MnSn2Sb3Te2 [R-3m]
functional: r2SCAN meta-GGA
net magnetic moment μ: 0.55 Bohr magnetons per atom

BaMg2Bi2 [Pnma]
functional: HSE06+D3
mean atomic volume: 31.3 Å³/atom
experimental value: BaMg2Bi2 (P-3m1): volume = 33.63 Å³/atom (diffraction)

YB2C2 [Pbam], spin-orbit: if heavy
functional: r2SCAN meta-GGA
logarithmic moment ω_log of the Eliashberg spectral function at the r2SCAN level, after any spin-orbit correction: 41.7 meV
clean-limit London penetration depth (r2SCAN, with any spin-orbit correction): 53 nm
intrinsic coherence length ξ0 (r²SCAN, SOC-corrected where applicable): 3061 nm
λ × mean-squared phonon energy from r2SCAN (SOC correction included, if any): 1488 meV²

SrZnTaN3 [Cc]
functional: a fit to the RPA's screening (on r2SCAN's bands)
inverse range of the dielectric screening: 1.34 Å⁻¹

CrF2 [Pbcn]
functional: r2SCAN+U
net magnetic moment μ: 1.33 Bohr magnetons per atom

beta-CuAlO2, (110)-oriented surface
functional: r2SCAN meta-GGA
remark: may be polar
specific surface energy: 1.11 J/m2

RbScO2 [P63/mmc]
functional: r2SCAN meta-GGA
ΔEf: -2.94 eV/atom

CaCuPt2O6 [C2/m]
functional: Boltzmann equation in r2SCAN+U
off-diagonal share of the phonon thermal conductivity at 300 K in an r2SCAN+U BTE calculation: 2.00 %
average phonon linewidth-to-frequency ratio at 300 K from the Boltzmann transport equation with r2SCAN+U: 1.50 %

Ag2BeSiTe4 [I-4]
functional: r2SCAN+rVV10
K0: 53 GPa

AgPdAuO4 [P2/m]
functional: r2SCAN meta-GGA
ΔEf: -0.30 eV/atom

W2TeSeS2 [Pm]
functional: DD-r2SCANH with spin-orbit coupling
bandgap difference (lowest direct − fundamental, DD-r2SCANH): 0.27 eV

3C-SiC [F-43m]
functional: PBEsol, with HSE06's band energies
valley factor for conduction electrons: 3.4

Gd7ScW12O48 [R3]
functional: HSE06 hybrid DFT
remark: the magnetic order is undecided
largest atom-resolved magnetic moment: 6.87 μB
saturation magnetization: 0.05 T
lowest energy among non-FM spin configurations, referenced to FM: 0.0 meV per magnetic atom

Ti3Ge [Pm-3m]
functional: r2SCAN with the coupling to phonons
r2SCAN Sommerfeld coefficient: 10.83 mJ/(mol K²)

Tb2ScSe3 [P-3m1]
functional: r2SCAN meta-GGA
α²F-weighted log-average phonon energy from r2SCAN: 9.4 meV
clean-limit London penetration depth: 48 nm
r2SCAN superconducting coherence length in the clean limit: 77 nm
superconducting gap variation over the Fermi surface (r2SCAN): 61 %
λ⟨ω²⟩ (r2SCAN): 141 meV²

Ca4Sc3N5 [R-3m], spin-orbit: if heavy
functional: phonons alone in r2SCAN, at 300 K
phonon-limited electrical resistivity at 300 K (r2SCAN, including any spin-orbit correction): 6.07 μΩ cm
electronic mean free path ℓ at T = 300 K from r²SCAN, with any spin–orbit coupling correction included: 82.0 nm